Computed values

| Crystal | Symmetry | System | experiment | Functional | Remark | Result |
|---|---|---|---|---|---|---|
| VTaC2 | P4/mmm | - | - | PBE | - | near-Fermi-level density of states (DOS, window half-width ≈ 0.2 eV) 0.508 states/eV per atom; mean magnitude of the group velocity on the Fermi surface 5.149 10⁵ m/s; G_VRH 215.0 GPa; VRH Young's modulus 523.2 GPa; stiffness matrix element C11 588.9 GPa; stiffness matrix element C12 219.6 GPa |
| SnSSe | P3m1 | - | SnSSe (alloy, P-3m1): band gap = 1.59 eV (nanostructure, diffuse reflectance) | PBE0@PBE | - | calculated band gap Eg 1.90 eV |
| rhombohedral LaAlO3 | R-3c | lanthanum-site zirconium, 1 out of 8 | - | SevenNet-l3i5 (machine-learned potential) | - | substitution energy E_sub 2.95 eV |
| InAlAsBi | R3m | (11-20) facet, 6.7 Å thick film | - | PBE | - | ionization potential 4.64 eV |
| InAlO3 | R32 | - | - | PBEsol | - | electron band mass 0.25 m₀ |
| HfSn3Se2S6 | - | atomically thin sheet | - | PBEsol | - | calculated band gap Eg 0.52 eV |
| 9R Li | R-3m | neutral Li vacancy (site 2 of 2), 48-atom cell, from the pure elements | - | LDA | doubtful: it includes the strain energy of another functional's geometry | formation energy 0.70 eV |
| GaSe | - | neutral gallium-site vacancy in a sheet, -0.8% in-plane biaxial strain, 36-atom supercell | - | PBEsol | - | thickness d from the bottommost to the topmost atom 4.929 Å; mean radial displacement of the defect's first coordination shell (positive outward) -0.648 Å; maximum host-atom displacement Δr_max 1.185 Å |
| ThRu2Ge2 | I4/mmm | neutral ruthenium antisite on the thorium site, supercell size: 25 atoms, reference: pure elements | - | rVV10 | doubtful: it includes the strain energy of another functional's geometry | formation energy 4.64 eV |
| InGaPSb | R3m | (11-20) facet, 6.3 Å thick film | - | PBEsol | - | γ_surf 0.43 J/m2 |
| Ga5P2As3 | Imm2 | (1 0 0) facet, 5.9 Å thick film | - | HSE06@PBE | - | ionization potential 5.58 eV |
| Si3GeC2O4 | C2 | - | - | MACE-MPA-0+D3(BJ) (machine-learned potential) | - | maximum zone-centre vibrational frequency of the computational cell 749.8 cm⁻¹; ΔE_mix vs. I-4m2 Ge2CO2 and I-4m2 Si2CO2 -15.97 meV/atom |